formula	space group	system	functional	volume [Å^3/atom]	measured
Na2AgSn	P63/mmc	+0.75% uniaxial strain along [0001]	PET-MAD-S 1.6 (machine-learned potential)	25.9	-
rhombohedral yttrium aluminum oxide YAlO3	R-3c, rhombohedral	-	GGA-PBE	10.4	YAlO3 (P63/mmc): volume 12.34 Å³/atom (diffraction)
trigonal Cd2MgSeTe2	P3m1, trigonal	-0.8% uniaxial strain along [1-100]	GGA-PBEsol	31.5	-
monoclinic Zr3SiO8	P2/m, monoclinic	-	r2SCAN meta-GGA	11.6	-